Computed values

## Mn2TiS6 (No. 164)
r²SCAN+rVV10 results
remark: the magnetic order is undecided
magnetic moment: 0.67 μB/atom

## CaHo3C (No. 221)
PET-OMat, Reuss's bound at 300 K (on a structure that the potential relaxed and DFT didn't) results
Reuss bulk modulus at 300 K by a learned potential: 51 GPa

## thallium triiodide (No. 12)
r²SCAN results
electronic permittivity: 10.01

## delafossite CuRhO2 (R-3m), temperature: 300, grain: 20
Boltzmann equation in PET-MAD, on a structure that the potential relaxed and DFT didn't results
share of the lattice thermal conductivity that is tunnelling between modes at 300 K by the Boltzmann equation in a learned potential: 0.0 %
share of the heat-carrying phonons' scattering that is by four-phonon collisions at 300 K by the Boltzmann equation in a learned potential: 23 %
free path beyond which half of the heat is carried at 300 K by the Boltzmann equation in a learned potential: 56.2 nm
mean lattice thermal conductivity in grains of 20 nm at 300 K by the Boltzmann equation in a learned potential: 13.1 W/(m K)

## WMo2Te2O15 (Cc)
r²SCAN results
density: 5.91 g/cm³
energy above competing phases: 17 meV/atom
cohesive energy: 4.96 eV/atom

## YBH (No. 63)
r²SCAN+rVV10 results
magnetic moment: 0.00 μB/atom

## thallium bismuth sulfide (No. 187)
optB86b-vdW results
formation energy: -0.45 eV/atom

## CeTh2O4Se2 (I4/mmm)
r²SCAN results
formation energy: -3.39 eV/atom

## CaEr2Hg6 (No. 191)
r²SCAN results
volume: 23.6 Å³/atom

## wurtzite beryllium sulfide (No. 186)
r²SCAN results
electron effective mass: 0.42 m_e

## SrZnVO4(OH) (No. 19)
r²SCAN+rVV10 results
volume: 11.7 Å³/atom

## La2ZnSb (No. 225)
r²SCAN+rVV10 results
formation energy: -0.72 eV/atom

## YIr2 (No. 194)
r²SCAN, from the Fermi surface results
mean plasma frequency: 1.74 eV

## CaPa2N4 (No. 227)
r²SCAN results
remark: without LO-TO splitting
highest zone-center phonon: 610 cm-1

## TaMoRu4B4 (No. 1)
GGA-PBE results
spin polarisation of the current, negative for the minority spin: 0.0 %

## Ba2BiTaO6 (No. 12)
HSE results
theoretical band gap: 3.54 eV
experiment: Ba2BiTaO6 (R-3): band gap 3.2 eV (film, 40 nm, optical absorption)

## Rh2BeP2 (P42/nmc)
r²SCAN results
formation energy: -0.46 eV/atom

## LaNi4Be (P-6m2)
r²SCAN results
density: 7.81 g/cm³
cohesive energy: 4.65 eV/atom
states at Fermi level: 0.649 per eV per atom

## Sn3SeS2 (No. 14)
r²SCAN results
volume: 26.5 Å³/atom

## Li2TiTeO6 (Pnn2)
HSE06, of the electrons alone, at long wavelengths results
birefringence: 0.170
refractive index: 1.971

## Mg5InGa (No. 123)
r²SCAN results
magnetic moment: 0.00 μB/atom

## hexagonal InGaO3 (P63/mmc)
r²SCAN+rVV10 with independent particles and HSE06's gap, where absorption reaches 1 per μm results
remark: by direct transitions alone, 0.26 eV above the indirect gap
photon energy at which absorption reaches 1 per μm: 3.61 eV

## Ta2SiTe2 (No. 160)
r²SCAN+rVV10 results
volume: 22.4 Å³/atom

## Zn2TeI2 (I-4m2)
r²SCAN+rVV10 results
formation energy: -0.61 eV/atom